LiP₂Se₆V (C2, monoclinic) by rev-vdW-DF2 => computed band gap 0.00 eV
rhombohedral perovskite lanthanum aluminum oxide by MACE-MPA-0 (machine-learned potential) => volume 11.2 Å³/atom; vs experiment: volume = 10.85 Å³/atom (diffraction)
2H-gallium(III) phosphide, uniaxial strain ∥ [112̄0]: -0.5% by GFN1-xTB (tight binding) => energy relative to the unstrained cell 0.182 meV/atom, uniaxial stress, positive in tension -0.533 GPa
CoNi₂Pd (Pmm2, orthorhombic), (010)-plane biaxial strain: -2.4% by EAM (force field) => volume 11.8 Å³/atom
PtCo2Al6 (Immm), on the lattice of PtCo2Si6 by PBEsol => density of states within about 0.2 eV of the Fermi level 0.528 states/eV per atom
Ga₃Rb (I4̄m2, tetragonal), (100)-plane biaxial strain: -2.4% by SevenNet-0+D3(BJ) (machine-learned potential) => energy relative to the unstrained cell 4.301 meV/atom, mean in-plane stress, positive in tension -1.182 GPa
ordered SrZr₀.₅Hf₀.₅O₃ (Pmm2, orthorhombic) by rSCAN (remark: doubtful) => hole mass (harmonic mean over directions) 1.381 m_e
AgAu3O2 (R-3m), +0.75% biaxial strain in the (0001) plane by PBEsol => volume 17.3 Å³/atom
alpha-elemental gallium, uniaxially strained by +2.4% along [010], zero transverse strain by PBEsol => density of states within about 0.2 eV of the Fermi level 0.206 states/eV per atom, uniaxial stress, positive in tension 2.909 GPa
RuCoIrSi6 (I4mm) by PBE => density 6.619 g/cm³, mean distance to the nearest neighbour 2.383 Å, lattice constant a 3.828 Å, lattice constant c 17.83 Å, mean distance from the Ir site to its 8 nearest neighbours 2.482 Å
Sc2GaAlO6 (Cm) by MS2 (remark: doubtful) => hole mass (harmonic mean over directions) 1.731 m_e
ordered Mg₀.₂Zn₀.₈O (P6₃mc, hexagonal) by HSE06@PBE => computed band gap 2.89 eV; vs experiment: Mg0.2Zn0.8O (wurtzite, P63mc): band gap = 3.58 eV (film, 300 K, UV-Vis transmittance and reflectance)
I₄LaNa (Pmc2₁, orthorhombic) by vdW-DF-cx => computed band gap 2.25 eV
Co₂Ni₃Si₁₀ (I4/mmm, tetragonal), (001)-plane biaxial strain: -4.5% by GFN1-xTB (tight binding) => volume 14.7 Å³/atom
SiGe (Imm2) by Tersoff (force field) => shear modulus (Hill average) 56.09 GPa, Young's modulus (Hill average) 138.3 GPa, Poisson's ratio (Hill average) 0.233, Vickers hardness (empirical estimate) 8.470 GPa, longitudinal speed of sound in a polycrystal 6.400 km/s, transverse speed of sound in a polycrystal 3.778 km/s
Ga₅InTe₆, nanosheet, +2.4% in-plane biaxial strain by PBEsol+D3(BJ) => mean electron effective mass 0.21 m_e
Al₂CoCu (R3m, rhombohedral) by PBEsol => lattice constant a 2.716 Å, lattice constant c 24.41 Å, density 5.637 g/cm³, mean distance to the nearest neighbour 2.465 Å
ordered Sn₀.₇₅Si₀.₂₅O₂ (Pmmm, orthorhombic), Pmmm atomic arrangement with 0% mixed pairs by WC (remark: doubtful: it includes the strain energy of another functional's geometry) => energy relative to the Immm order 64.70 meV/atom
Cu2CdSnO4 (I4mm) by LDA+U => density of states within about 0.2 eV of the Fermi level 0.395 states/eV per atom
Al₂InN₈Sb₅ (I4̄m2, tetragonal) by PET-OMat-S (machine-learned potential) (remark: without LO-TO splitting) => highest zone-center phonon frequency 620 cm-1
GeO₃S (P2₁/m, monoclinic) by PBEsol (remark: doubtful) => hole mass (harmonic mean over directions) 1.542 m_e
ordered Ga₀.₆Al₀.₄Sb (R3m, rhombohedral), uniaxial strain ∥ [11̄00]: +1.5% by LDA => energy relative to the unstrained cell 1.741 meV/atom, uniaxial stress, positive in tension 1.320 GPa
CoHfSi (F4̄3m, cubic), (110)-plane biaxial strain: -1.5% by LDA => computed band gap 0.00 eV
InMgRuZr (P4mm, tetragonal), uniaxial strain ∥ [110]: -1.5% by PBEsol => mean transverse strain 0.613 %
Ge₂Si₄Ta₃ (C2, monoclinic) by PET-OMat-S (machine-learned potential) => bulk modulus 171 GPa
Ru2CoSn (Fm-3m) by MACE-MPA-0 (machine-learned potential) (remark: without LO-TO splitting) => highest zone-center phonon frequency 195 cm-1
Ni₂OTe (P3m1, trigonal), constrained to the Mn₂OTe lattice by r²SCAN => density of states within about 0.2 eV of the Fermi level 0.687 states/eV per atom, mean Fermi velocity 2.740 10⁵ m/s, spin polarisation near the Fermi level -42.07 %, largest spin moment on one atom 1.451 μB
diamond cubic elemental silicon (Fd3̄m, cubic), at a pressure of 3 GPa by CHGNet 0.3.0 (machine-learned potential) => volume 19.9 Å³/atom; vs experiment: Si (Fd-3m) at ambient pressure: volume = 20.02 Å³/atom (diffraction)
ordered BiAsSe₀.₅TeS₁.₅, nanosheet by PBE (remark: doubtful) => ionization energy 5.44 eV
Al₂InN₃ (P3m1, trigonal), (0001)-plane biaxial strain: -3% by LDA => volume 11.3 Å³/atom
CaHf₂MgP₄ (P4/mmm, tetragonal) by r²SCAN => elastic constant C33 253.9 GPa, elastic constant C44 54.85 GPa, Poisson's ratio (Hill average) 0.233, longitudinal speed of sound in a polycrystal 5.741 km/s, transverse speed of sound in a polycrystal 3.388 km/s, elastic Debye temperature 416.5 K
Sb3B5N8 (P3m1) by r²SCAN => computed band gap 0.00 eV